Calculated properties

Al2IrO6 (P42/mnm, #136) by r²SCAN+rVV10 => largest atomic magnetic moment 0.34 μ_B, magnetization 0.00 T, magnitude of the spin polarization at the Fermi level 0.00 %, energetic preference for ferromagnetism over the lowest-lying alternative ordering -14 meV per magnetic atom
NiOs (P4/mmm, #123) by r2SCAN meta-GGA => E_form of the lowest-energy stoichiometric antisite pair -0.37 eV
Sr7Ti6Ir2MoO24 (P1, #1) by r2SCAN meta-GGA => V/N 12.0 Å³ per atom
Sm2B4O9 (P-1, #2) by HSE06 hybrid DFT (remark: 4f levels left out) => calculated band gap E_g 7.23 eV
V3O5 (P2/c, #13) by r²SCAN+U+rVV10 => V/N 10.2 Å³ per atom [lab value: volume = 10.24 Å³/atom (diffraction)]
Na2Ga2GeS6 (Fdd2, #43), (111) face by r2SCAN meta-GGA => surface energy per unit area 0.42 J/m2
ZrTeS (P3m1, #156) by r²SCAN+rVV10 => modulus of elasticity in shear 21 GPa, modulus of elasticity 51 GPa
Ti3Nb2Ga3 (P63/mcm, #193) by r2SCAN meta-GGA => B_0 141 GPa
Dy6WO12 (R-3), (0001) surface by HSE06, as a correction to r²SCAN+rVV10 (remark: 4f levels left out) => HSE06 depth of the valence band maximum below the vacuum level 7.05 eV, hybrid-functional (HSE06) electron affinity at the most stable facet 2.62 eV
GdNi2Al (P63/mmc) by r2SCAN meta-GGA => V/N 16.8 Å³ per atom
FeCoPt2 (P4/mmm, #123) by r2SCAN meta-GGA => modulus of elasticity in shear 94 GPa, modulus of elasticity 246 GPa
Cu2SiS3 (Cmc21), (100) surface by r2SCAN meta-GGA => IP 5.27 eV
In3AsO7 (C2221, #20) by r2SCAN meta-GGA => V/N 11.4 Å³ per atom
Pd13B2 (P-1, #2), (01-1) face by r2SCAN meta-GGA => surface energy per unit area 1.70 J/m2
Y4TiSi2O9F6 (Cmcm, #63) by r²SCAN+rVV10 => B_0 140 GPa
TiVI6 (P-31m), (2-1-11) surface by r2SCAN meta-GGA => surface energy per unit area 0.13 J/m2